DFT results

TiHfS3Se in #8 by r2SCAN+D3(BJ) => ΔHf -1.7 eV/atom
ScWCo in Imma by PBEsol => D(E) averaged from about 0.2 eV below to about 0.2 eV above EF 0.680 states/eV per atom
In2GaAs3 (indium gallium arsenide) in #139 by HSE06 => D(E) averaged from about 0.2 eV below to about 0.2 eV above EF 0.470 states/eV per atom
intermetallic Pd3In2 in #164 by HSE06 (remark: doubtful: it includes the strain energy of another functional's geometry) => ΔHf -0.5 eV/atom
MgCoO2 (magnesium cobalt oxide) in #123 by r2SCAN (remark: not the ground state) => ΔHf -2.0 eV/atom
SnPd2SbBi2 in #8 by PET-MAD-S 1.6 (machine-learned potential) (remark: doubtful: it relaxed to a cell whose proportions differ from the given one's by over 8%) => lowest optical phonon frequency at Γ (imaginary shown as negative) 33.17 cm⁻¹
Cu2BeSiS4 in #39 by r2SCAN+D3(BJ) => CBM effective mass 0.45 m₀
intermetallic Co3Cu in #187, biaxial ε∥ = -1.6%, (0001) plane by PET-OMat-S (machine-learned potential) => cell volume per atom 11 Å^3/atom
Mg2HgZn2Se5 in I-4m2 by r2SCAN+D4 => CBM effective mass 0.15 m₀
Co3Ti2Si in P-3m1 by PBEsol+DMFT => largest long-lived d-shell local moment in the paramagnetic state 0.536 Bohr magnetons, largest instantaneous d-shell magnetic moment 1.596 Bohr magnetons, mass enhancement m*/m 1.687
ε-Cu3Sn in Pmmn, +3.6% shear strain between [100] and [010] by SevenNet-0 (machine-learned potential) => strain energy 1.470 meV per atom, shear component of the stress tensor 0.901 GPa
C10H8N6 in #4, at 0.5 GPa by LDA => cell volume per atom 9 Å^3/atom; vs experimental value: C10H8N6 (P21) at ambient pressure: volume 10.59 Å³/atom (172 K, diffraction)